crystal & symmetry & system & functional & remark & result & observed \\
\hline
Zn2MnI6 & P-31m, no. 162 & - & DFT (LDA) & - & maximum atom-resolved spin moment 4.245 Bohr magnetons & - \\
Cs2PuCl6 & P-3m1, no. 164 & under biaxial strain of +2.4% in the (11-20) plane & PBEsol+U+SOC & - & maximum atom-resolved spin moment 3.896 Bohr magnetons; maximum absolute local orbital moment 3.765 Bohr magnetons & - \\
Sr2ZrMnO6 & Fm-3m, no. 225 & - & hybrid DFT (HSE06) & not the ground state & maximum atom-resolved spin moment 2.707 Bohr magnetons & - \\
TaV2MoO6 & R3, no. 146 & - & hybrid DFT (HSE06) & doubtful & maximum atom-resolved spin moment 2.514 Bohr magnetons & - \\
Ba2Cu2CoO2Se2 & I4/mmm & - & hybrid DFT (HSE06) & - & maximum atom-resolved spin moment 2.421 Bohr magnetons & - \\
alpha-MoCl3 & - & - & r2SCAN+rVV10 & - & maximum atom-resolved spin moment 1.863 Bohr magnetons & - \\
Sr2Mn2OSe2F2 & I4/mmm, no. 139 & pressure: 12 GPa & DFT (r2SCAN) & - & maximum atom-resolved spin moment 4.157 Bohr magnetons & - \\
CaFeS2O8 & C2/m, no. 12 & - & hybrid DFT (HSE06) & - & maximum atom-resolved spin moment 3.590 Bohr magnetons & - \\
NiAl7 & Fm-3m & on the lattice of TiAl7 & rSCAN & - & maximum atom-resolved spin moment 0.000 Bohr magnetons & - \\
Mn4HgSTe4 & R3m, no. 160 & - & DFT (r2SCAN) & not the ground state & maximum atom-resolved spin moment 4.626 Bohr magnetons & - \\
stannite-type CuMn2InSe4 & - & - & TASK & - & maximum atom-resolved spin moment 4.431 Bohr magnetons & - \\
VHfTaO6 & P42nm & - & DFT (r2SCAN) & doubtful & maximum atom-resolved spin moment 1.641 Bohr magnetons & - \\
GdCuO2 & P63/mmc & -2% biaxial strain in the (0001) plane & hybrid DFT (HSE06) & - & maximum atom-resolved spin moment 6.930 Bohr magnetons; total energy per atom referenced to zero strain 8.110 meV/atom; direction-averaged in-plane stress σ_ip (positive for tension) -4.128 GPa & - \\
Ba2LaRuO6 & P-1, no. 2 & pressure: 8 GPa & r2SCAN+D3(BJ)-ATM & not the ground state & maximum atom-resolved spin moment 1.781 Bohr magnetons & Ba2LaRuO6 (P-1) at ambient pressure: ordered moment 1.96 μB (powder, for Ru, neutron diffraction) \\
CaMnSn & P4/nmm, no. 129 & - & r2SCAN+rVV10 & - & maximum atom-resolved spin moment 4.066 Bohr magnetons & - \\
AgMnAlTe3 & Cm, no. 8 & - & hybrid DFT (HSE06) & not the ground state & maximum atom-resolved spin moment 4.629 Bohr magnetons & - \\
CrIn2SbO8 & Cmmm & on the lattice of MoIn2SbO8 & DFT (r2SCAN) & - & maximum atom-resolved spin moment 1.130 Bohr magnetons & - \\
Fe2O3 & R-3c, no. 167 & - & HSE03 & - & maximum atom-resolved spin moment 0.954 Bohr magnetons & ordered moment 5 μB (α, corundum, for Fe) \\
CrSiTe3 & R-3, no. 148 & - & r2SCAN+rVV10 & - & maximum atom-resolved spin moment 3.311 Bohr magnetons & ordered moment 2.8 μB (rhombohedral van der Waals layered, single crystal, for Cr, 2 K, isothermal magnetization) \\
CsNdS2 & P63/mmc & +1.5% biaxial strain in the (0001) plane & DFT (PBEsol) & - & maximum atom-resolved spin moment 2.917 Bohr magnetons; total energy per atom referenced to zero strain 2.957 meV/atom; direction-averaged in-plane stress σ_ip (positive for tension) 1.156 GPa & - \\
InMnGaF6 & P312 & -1.5% biaxial strain in the (0001) plane & hybrid DFT (HSE06) & - & maximum atom-resolved spin moment 4.464 Bohr magnetons; total energy per atom referenced to zero strain 2.281 meV/atom; direction-averaged in-plane stress σ_ip (positive for tension) -1.422 GPa & - \\
α-oxygen (O) & - & pressure: 3 GPa & BLYP+D3 & - & maximum atom-resolved spin moment 1.000 Bohr magnetons & - \\
NaDyS2 & R-3m, no. 166 & under biaxial strain of +1% in the (11-20) plane & MS1 & - & maximum atom-resolved spin moment 4.774 Bohr magnetons & - \\
YMoO3 & Pnma, no. 62 & +1.2% strain applied along the [001] axis & hybrid DFT (HSE06) & not the ground state & maximum atom-resolved spin moment 1.934 Bohr magnetons; total energy per atom referenced to zero strain 0.921 meV/atom; stress along the uniaxial loading direction (positive for tension) 1.983 GPa & - \\
ZrVS4 & P2/m & - & HSE06+D3(BJ) & - & maximum atom-resolved spin moment 1.071 Bohr magnetons & - \\
WHfMoO6 & P1 & - & DFT (LDA) & not the ground state & maximum atom-resolved spin moment 0.001 Bohr magnetons & - \\
GdGa3O6 & R3 & - & PBEsol+SOC & - & maximum atom-resolved spin moment 6.737 Bohr magnetons; maximum absolute local orbital moment 0.018 Bohr magnetons & - \\
Na2MnSnCl6 & R3 & - & DFT (LDA) & - & maximum atom-resolved spin moment 4.284 Bohr magnetons; hole effective mass (harmonic mean over directions) 0.776 mₑ & - \\
rhombohedral LaFeO3 & R-3c & +2.4% biaxial strain in the (0001) plane & DFT (r2SCAN) & - & maximum atom-resolved spin moment 4.078 Bohr magnetons; total energy per atom referenced to zero strain 14.96 meV/atom; direction-averaged in-plane stress σ_ip (positive for tension) 8.173 GPa & LaFeO3 (Pnma): ordered moment 4.4 μB (for Fe, at 110 K, by neutron diffraction, on a polycrystal) \\
TiAgF6 & P-1, no. 2 & - & BLYP & - & maximum atom-resolved spin moment 0.602 Bohr magnetons & - \\
FrOsF6 & R-3, no. 148 & - & SCAN+rVV10 & - & maximum atom-resolved spin moment 2.249 Bohr magnetons & - \\
CuCd2As2O8 & P-1, no. 2 & - & LDA+U & - & maximum atom-resolved spin moment 0.682 Bohr magnetons & - \\